Simulation summary

Compound & Space group & Theory & Formation energy from the elements [eV/atom] & experimental value \\
\hline
Zn2GeS4 & I-42m & DFT-r2SCAN & -0.73 & - \\
La2Co2O3Se2 & I4/mmm & DFT-r2SCAN & -2.18 & - \\
Al$_{8}$SbAs$_{7}$ & F-43m & DFT-r2SCAN & -0.56 & - \\
ZnAl$_{2}$Se$_{2}$S$_{2}$ & Imma & DFT-r2SCAN & -1.06 & - \\
OsBr$_{2}$F$_{2}$ & Cmmm & r²SCAN+rVV10 & -1.09 & - \\
orthorhombic calcium zirconate & - & DFT-r2SCAN & -3.60 & formation enthalpy -1767 kJ/mol (298 K, Kubaschewski's thermochemical tables) \\
LiTi$_{2}$O$_{4}$ spinel & - & DFT-r2SCAN & -3.10 & - \\
La3CuO6 & P2/m & r²SCAN+U & -3.03 & - \\
La$_{8}$GaSb$_{5}$ & I-4 & r²SCAN+rVV10 & -1.21 & - \\
D019 Fe$_{3}$Sn & - & DFT-r2SCAN & 0.06 & - \\
Nb$_{4}$FeP & I422 & DFT-r2SCAN & -0.49 & - \\
Rb2LiVS4 & Fddd & DFT-r2SCAN & -1.39 & - \\
2H-tantalum diselenide & P6$_{3}$/mmc & rev-vdW-DF2 & -0.81 & - \\
MnFe$_{2}$Co$_{3}$ & P-3m1 & DFT-r2SCAN & -0.23 & - \\
BaMgFe$_{4}$O$_{7}$ & Cc & DFT-HSE06 & -2.02 & - \\
TlZnF$_{3}$ & Pm-3m & DFT-r2SCAN & -2.35 & - \\
AgSn$_{4}$Se$_{8}$ & R-3m & r²SCAN+rVV10 & -0.41 & - \\
Mg$_{3}$Cd & P6$_{3}$/mmc & r²SCAN+rVV10 & -0.08 & formation enthalpy -22.6 kJ/mol for Mg3Cd, or -0.0585 eV/atom (DO19) \\
Ti8C3N2 & C2/m & DFT-r2SCAN & -1.18 & - \\
LiSbS & P4/nmm & r²SCAN+rVV10 & -0.82 & - \\
Fe$_{4}$Ti$_{2}$O$_{9}$ & Cc & r²SCAN+U & -2.27 & - \\
BaPd$_{5}$ & P6/mmm & DFT-r2SCAN & -0.36 & - \\
orthorhombic triiron boride & Pnma & DFT-r2SCAN & -0.16 & - \\
Ca$_{4}$AuGa$_{3}$ & Pmm2 & DFT-PBEsol & -0.54 & - \\